DFT results

## cubic Eu₃Rh₃Sb₄ (space group I4̄3d, No. 220)
PBE+U results
a: 10.01 Å

## monoclinic CHf₂N₂Zr (space group C2, No. 5)
PBE results
a: 5.621 Å
unit-cell edge length b: 9.757 Å
lattice parameter c: 5.623 Å
crystallographic density D_x: 11.14 g/cm3
mean NN distance: 2.274 Å
β (conventional cell): 109.3 deg

## galena (lead sulfide)
HSE06@PBE results
computed min. direct gap: 0.857 eV
expt.: smallest direct gap = 0.41 eV (rocksalt, 300 K, direct)

## tetragonal AgNi (space group P4/mmm, No. 123)
PBE results
remark: doubtful
density of states N(E) averaged over approximately E_F ± 0.2 eV: 1.278 states/eV per atom
DOS spin polarization near E_F: -59.84 %

## 6H-silicon carbide (space group P6₃mc, No. 186), starting from P63mc structure 2
HSE06 results
computed band-gap energy: 2.97 eV
expt.: band gap = 2.9 eV (6H, 300 K, indirect)

## cubic zirconium nitride, uniaxial strain ∥ [110]: -1.6%
rev-vdW-DF2 results
density of states N(E) averaged over approximately E_F ± 0.2 eV: 0.327 states/eV per atom
average Fermi velocity: 10.20 10⁵ m/s
strain energy E_s: 3.138 meV/atom
longitudinal stress in uniaxial tension (+) or compression (−): -5.394 GPa

## HfSiTe (hafnium silicon telluride), nanosheet
MS2 results
electron work function: 4.78 eV

## Nb2TaCo3 (space group Cm)
WC results
remark: doubtful: it includes the strain energy of another functional's geometry
formation energy from the elements: -0.02 eV atom⁻¹

## tetragonal Na₂O₃Zn₂ (space group P4₃2₁2, No. 96), +1% biaxial strain parallel to (100)
PBEsol results
hole effective mass (harmonic mean over directions): 0.871 m_e
strain energy E_s: 0.779 meV/atom
average in-plane stress (tensile positive): 1.116 GPa

## tetragonal HfTiO₄ (hafnium titanate) (space group I4̄m2, No. 119)
PBE results
lowest Γ-point phonon frequency excluding acoustic modes (imaginary reported as negative): -135.1 cm^-1

## cubic BaFeO₃ (space group Pm3̄m, No. 221)
LDA results
density of states N(E) averaged over approximately E_F ± 0.2 eV: 0.243 states/eV per atom
DOS spin polarization near E_F: -28.76 %
maximum spin magnetic moment on a single atom: 2.695 μ_B

## orthorhombic Sn (tin) (space group Imma, No. 74)
PBE results
density of states N(E) averaged over approximately E_F ± 0.2 eV: 0.500 states/eV per atom
average Fermi velocity: 12.26 10⁵ m/s

## TiOsP (space group P-62m)
r2SCAN results
density of states N(E) averaged over approximately E_F ± 0.2 eV: 0.669 states/eV per atom

## hafnon (hafnium silicate), uniaxial strain ∥ [100]: +2.4%
PET-MAD-S 1.6 (machine-learned potential) results
strain energy E_s: 7.092 meV/atom
longitudinal stress in uniaxial tension (+) or compression (−): 8.482 GPa

## B1 holmium arsenide, +3% biaxial strain parallel to (110)
PBEsol results
remark: not the ground state; doubtful: the cells may be in different spin or electronic states, so their differences needn't come from the stated change
strain perpendicular to the (110) plane: -1.608 %

## Ba4Sb3 (space group I-43d)
LDA results
remark: doubtful: it includes the strain energy of another functional's geometry
formation energy from the elements: -1.06 eV atom⁻¹

## rhombohedral HfO₆Pb₂Zr (space group R3m, No. 160), +1.2% biaxial strain parallel to (112̄0)
PBE results
remark: doubtful
hole effective mass (harmonic mean over directions): 1.008 m_e

## hexagonal C₄HfNb₂Ta (space group P6̄m2, No. 187)
PBE results
a: 3.742 Å
lattice parameter c: 8.955 Å
crystallographic density D_x: 9.070 g/cm3
mean NN distance: 2.161 Å
distance from tantalum to the closest atom in its first coordination shell: 2.161 Å
longest Ta–neighbour distance in the first coordination sphere: 2.212 Å

## cubic AlFe₃H (space group Pm3̄m, No. 221), AFM, alternating (111) planes
PBEsol results
crystallographic density D_x: 6.911 g/cm3
mean NN distance: 1.946 Å

## monoclinic AgF₁₁Hf₂Mn (space group C2/m, No. 12)
r2SCAN results
magnetization M: 0.33 μB per atom

## tetragonal NNbO (space group I4₁md, No. 109)
PET-OMat-S (machine-learned potential) results
average volume per atom: 13.7 Å³/atom
expt.: NNbO (P21/c): volume = 10.65 Å³/atom (diffraction)

## Au3Cu3Sn5Sb (space group P3m1)
MACE-MPA-0 (machine-learned potential) results
formation energy from the elements: -0.10 eV atom⁻¹

## BaTe2 (space group I4/mcm), +2% biaxial strain in the (001) plane
r2SCAN results
electron band mass: 0.38 m_e

## trigonal Mo₃S₄Se₄V (space group P3m1, No. 156)
PBE results
remark: doubtful: it includes the strain energy of another functional's geometry
formation energy from the elements: -0.75 eV atom⁻¹